{"formula": "MgBe3Se4", "sg": "Amm2", "xc": "HSE06 with spin-orbit coupling where it matters, averaged at 300 K, over all directions", "average effective mass of holes with the HSE06 hybrid functional [mₑ]": 0.66}
{"formula": "hexagonal gallium monotelluride (0001) surface", "xc": "r²SCAN+rVV10", "surface energy [J/m^2]": 0.12}
{"formula": "trigonal RuHf2 (11-20) surface", "sg": "P-3m1", "xc": "DFT (PBEsol)", "E_vac − EF [eV]": 4.19}
{"formula": "tetragonal Ru2Nb9Mg2Na3", "sg": "P4/mmm", "xc": "r2SCAN meta-GGA", "density ρ [g/cm3]": 5.88, "decomposition energy (negative if stable) [meV atom⁻¹]": 68, "cohesive energy per atom [eV atom⁻¹]": 4.88, "total DOS at the Fermi energy [per eV per atom]": 1.04}
{"formula": "hexagonal IrOs3 (30-31) surface", "sg": "P63/mmc", "xc": "r2SCAN meta-GGA", "surface energy [J/m^2]": 3.55}
{"formula": "orthorhombic SnPd", "case": "compare: mixture", "observed": "volume = 18.74 Å³/atom (diffraction)", "xc": "DFT (PBEsol)", "V_PBEsol [Å^3/atom]": 18.96, "energy of formation ΔEf (GGA-PBEsol) [eV atom⁻¹]": -0.566}
{"formula": "hexagonal Be3SrO4", "sg": "P-62c", "case": "ion: Cu, by: interstitial, directions: 1", "xc": "r²SCAN (on a learned potential's structures, which DFT didn't relax again where its forces were small, with any size correction from that potential's own relaxations)", "interstitial Cu migration barrier along the lowest-energy path [eV]": 1.53}
{"formula": "orthorhombic Ca3TeSe2", "sg": "Pmmn", "xc": "r²SCAN+rVV10", "density ρ [g/cm3]": 4.04, "decomposition energy (negative if stable) [meV atom⁻¹]": 21, "cohesive energy per atom [eV atom⁻¹]": 4.60}
{"formula": "monoclinic Al32AsP31", "sg": "Pm", "xc": "r2SCAN meta-GGA", "volume [Å^3/atom]": 20.7}
{"formula": "Ni16Ge4Si4C", "sg": "Cm", "case": "no spin", "xc": "r2SCAN meta-GGA", "heat of formation [eV atom⁻¹]": -0.25}
{"formula": "tetragonal Zr2ThTe", "sg": "P42/n", "xc": "r2SCAN meta-GGA", "bulk elastic modulus [GPa]": 93}
{"formula": "Ca2Ru2O7", "sg": "Fd-3m", "xc": "r2SCAN meta-GGA", "heat of formation [eV atom⁻¹]": -1.97}
{"formula": "monoclinic Mg19Ca20Ba20Si3P38", "sg": "Cm", "case": "spin polarisation off", "xc": "LAK", "heat of formation [eV atom⁻¹]": -1.16}
{"formula": "monoclinic Pd4YLaBa2", "sg": "Pm", "xc": "r2SCAN meta-GGA", "volume [Å^3/atom]": 27.2}
{"formula": "monoclinic Ni14TiSi", "sg": "C2/m", "xc": "r2SCAN meta-GGA", "magnetic moment per atom [μB/atom]": 0.38}
{"formula": "monoclinic SnBF5", "sg": "P21", "xc": "r²SCAN+rVV10", "volume [Å^3/atom]": 13.0}
{"formula": "Bi2Cd3OF10", "sg": "P1", "xc": "r2SCAN meta-GGA", "electronic part of the relative permittivity at the r²SCAN level": 3.14}
{"formula": "Ca7Ta16TeO48", "sg": "Cm", "xc": "r2SCAN meta-GGA", "shear modulus [GPa]": 82, "Young's modulus of elasticity [GPa]": 209}
{"formula": "orthorhombic TiHf3N2", "sg": "Amm2", "xc": "r2SCAN meta-GGA", "density ρ [g/cm3]": 11.59, "decomposition energy (negative if stable) [meV atom⁻¹]": 35, "cohesive energy per atom [eV atom⁻¹]": 6.91, "total DOS at the Fermi energy [per eV per atom]": 0.42}
{"formula": "monoclinic Ti3Cu2O7", "sg": "P21/c", "xc": "r2SCAN meta-GGA", "computed energy gap [eV]": 1.52}
{"formula": "tetragonal SnSrAs2", "sg": "I4/mcm", "xc": "r²SCAN+rVV10", "volume [Å^3/atom]": 25.8}
{"formula": "orthorhombic Bi2Pd (010) surface", "sg": "Pnnm", "xc": "r2SCAN meta-GGA", "surface energy [J/m^2]": 0.64}
{"formula": "8H-SiC", "sg": "P63mc", "xc": "r2SCAN meta-GGA", "decomposition energy (negative if stable) [meV atom⁻¹]": -297}
{"formula": "hexagonal Bi3Pd2", "sg": "P63/mmc", "xc": "r2SCAN meta-GGA", "heat of formation [eV atom⁻¹]": -0.21}